- In3GaO6 (R-3): HSE06 calculated least direct gap 3.12 eV, calculated band gap with spin-orbit coupling 3.03 eV, density 6.97 g/cm³, energy above competing phases 26 meV/atom
- Tl2MgTe2 (Ibam): HSE06 calculated least direct gap 1.81 eV
- rhombohedral NaBiO3 (R3c, #161): HSE06 calculated least direct gap 1.42 eV, calculated band gap with spin-orbit coupling 1.44 eV, density 7.16 g/cm³, energy above competing phases 63 meV/atom [measured: NaBiO3 (R-3): band gap = 2.6 eV, density = 6.5 g/cm³ (given as relative density)]
- orthorhombic LiGe3N4 (Aea2, #41): HSE06 calculated least direct gap 3.94 eV
- BiO2 (C2/c): HSE06 calculated least direct gap 2.39 eV [measured: band gap = 2.0 eV (powder)]
- monoclinic Bi2PTe3I2Br (Cm, #8): HSE06 calculated least direct gap 1.49 eV
- Zn2SnGeAs4 (I-4): HSE06 calculated least direct gap 0.88 eV
- TmCuO2 (R-3m): HSE06 (remark: 4f levels left out) calculated least direct gap 4.06 eV, calculated band gap with spin-orbit coupling 3.94 eV
- orthorhombic Sn2P2S6 (Cmc2_1, #36): HSEsol calculated least direct gap 1.56 eV, calculated band gap with spin-orbit coupling 1.49 eV, density 3.21 g/cm³, energy above competing phases 57 meV/atom [measured: Sn2P2S6 (monoclinic, second modification): density = 3.6 g/cm³]
- hexagonal Ge2ON2 (P6_3/m, #176): HSE06 calculated least direct gap 4.66 eV
- orthorhombic TiGe3O8 (Cmmm, #65): HSE06 calculated least direct gap 3.78 eV, density 5.71 g/cm³, energy above competing phases 33 meV/atom
- tetragonal Li8CrMn2Si6F6 (I4/mmm, #139): r2SCAN calculated least direct gap 0.66 eV